crystal & space group & system & method & remark & result & measured \\
\hline
Pb4SSeTe2 & Fmmm, no. 69 & - & DFT (LDA) & - & total energy with respect to the Pmm2-ordered phase -2.194 meV atom⁻¹ & - \\
Cd2SSe & P3m1 & +1.6% biaxial strain in the (10-10) plane & DFT-PBE & - & c 28.46 angstrom; calculated density 4.918 g/cm³; average nearest-neighbor distance 2.616 angstrom; minimum first-shell distance around Cd 2.590 angstrom; longest Cd bond length in the first coordination shell 2.711 angstrom; strain perpendicular to the (10-10) plane -1.654 % & - \\
Rb2MnTe2 & Ibam & at 8 GPa & PBEsol+U & - & highest spin magnetic moment among all atomic sites 4.315 Bohr magnetons & - \\
wurtzite ZnTe & - & - & r²SCAN+D3(BJ) & - & V/N 28.0 Å3/atom & volume 27.59 Å³/atom (diffraction) \\
Pd & Im-3m, no. 229 & - & PW91 & doubtful: it includes the strain energy of another functional's geometry & energy with respect to the hexagonal close-packed structure 7.47 meV atom⁻¹ & - \\
Ta2NbC3 & C2/m, no. 12 & - & DFT-PBE & - & ΔHf -0.65 eV/atom & - \\
BaScGeH & P-6m2, no. 187 & - & PET-MAD-S 1.6+D3(BJ) (machine-learned potential) & - & bulk modulus B0 50 GPa & - \\
Sr2GeMnO6 & P-3m1 & - & BLYP & not the ground state; doubtful: it includes the strain energy of another functional's geometry & ΔHf -2.21 eV/atom & - \\
Hf2NbCr2N5 & R3m & -3% biaxial strain in the (0001) plane & MACE-MPA-0 (machine-learned potential) & - & E_strain 24.12 meV atom⁻¹; mean in-plane normal stress in the tension-positive convention -12.63 GPa & - \\
LiBiSeTe & Pmn21, no. 31 & uniaxial [001] strain of +1% & PBE0@PBE & - & calculated E_gap 1.92 eV & - \\
HfCoGe2Si2 & R3m, no. 160 & -2% equibiaxial strain in (11-20) & DFT-PBE & - & strain perpendicular to the (11-20) plane 1.881 % & - \\
Zr2Cr3Fe & Amm2, no. 38 & - & DFT-PBE & - & calculated Eg sampled on the k-grid (possibly larger than the full-zone gap, set to 0 when less than 0.1 eV) 0.00 eV & - \\
Mn2Fe3 & Fmmm, no. 69 & - & PET-OMat-S (machine-learned potential) & - & ΔHf 0.03 eV/atom & - \\
ScBiO3 & Cc, no. 9 & - & DFT-PBEsol & - & calculated Eg^dir 2.742 eV & - \\
Bi3SbTe6 & R3m, no. 160 & -2% equibiaxial strain in (0001) & PBE+D3(BJ) & - & strain perpendicular to the (0001) plane 2.178 % & - \\
ZrTi2Nb2N5 & R3m & -2.4% uniaxial strain along [0001] & DFT-r2SCAN & - & V/N 10.4 Å3/atom & - \\
Ba2ZrSnO6 & Fm-3m & - & DFT-PBE & - & static dielectric constant κ 28.0 & - \\
Bi5SbTe9 & - & two-dimensional crystal, in-plane strain: +0.5%, biaxial & DFT-PBEsol & - & E_strain 0.339 meV atom⁻¹; average in-plane stress (tensile positive) 0.350 N/m & - \\
Zn4VN4 & P-43m, no. 215 & - & MACE-MPA-0 (machine-learned potential) & - & V/N 11.9 Å3/atom & - \\
TiW2NbSi4 & Pmm2 & -1% uniaxial strain along [010] & rev-vdW-DF2 & - & V/N 15.1 Å3/atom & - \\
BiPb2TaO6 & C2/m, no. 12 & - & DFT-r2SCAN & - & average Bi-site bond length (6 nearest neighbors) 2.363 angstrom & - \\
Sb4GaVO10 & Cm, no. 8 & - & DFT-PBE & - & V/N 15.4 Å3/atom & - \\
CsNO & Amm2 & - & DFT-PBEsol & - & DOS near EF (about ±0.2 eV) 1.310 states/eV per atom; average band velocity magnitude at EF 1.866 10⁵ m/s & - \\
Si5C3 & Pm, no. 6 & P = 12 GPa & GFN1-xTB (tight binding) & - & DOS near EF (about ±0.2 eV) 0.232 states/eV per atom & - \\